Within PBEsol, orthorhombic lithium iron zirconium oxide LiFeZr2O6 (Pmm2) (external pressure of 8 GPa) is found to have a magnetic moment of 0.50 μB per atom. Within HSE06, a free-standing 2D crystal of GeCrTe3 is found to have a magnetic moment of 0.60 μB per atom. tetragonal titanium cobalt phosphide Ti9Co2P4 (P4/mbm) was studied in PBE, where its magnetic moment equals 0.00 μB per atom. Within AM05, cubic Th-Fe compound ThFe2 (Fd-3m) is found to have a magnetic moment of 0.97 μB per atom. Within PBE, tetragonal rubidium iron fluoride Rb3FeF6 (I4/mmm) is found to have a magnetic moment of 0.50 μB per atom. Within PBEsol, maricite NaMnPO4 (Pnma) (-0.5% biaxial strain in the (100) plane) (remark: not the ground state) is found to have a magnetic moment of 0.71 μB per atom. Within r2SCAN, cubic terbium arsenide TbAs (Fm-3m) (+1% uniaxial deformation along [110]) is found to have a magnetic moment of 3.00 μB per atom. Within r²SCAN+rVV10, tetragonal Sb2Sr2MgFe2O8 (I4/mmm) is found to have a magnetic moment of 0.44 μB per atom. Within AM05, rhombohedral HgMnSSe (R3m) (lattice parameters set to CdMnSSe values) is found to have a magnetic moment of 1.03 μB per atom. YCoFeO4 (P-1) was studied in r2SCAN, where its magnetic moment equals 0.00 μB per atom. When unstrained FePt (P4/mmm) is measured, the net moment is 1.7 μB/atom. L10 FePt (P4/mmm) (under biaxial strain of +0.5% in the (001) plane) was studied in r2SCAN, where its magnetic moment equals 1.79 μB per atom. Cu2V4O11 (C2/m) was studied in PBE+U, where its magnetic moment equals 0.00 μB per atom.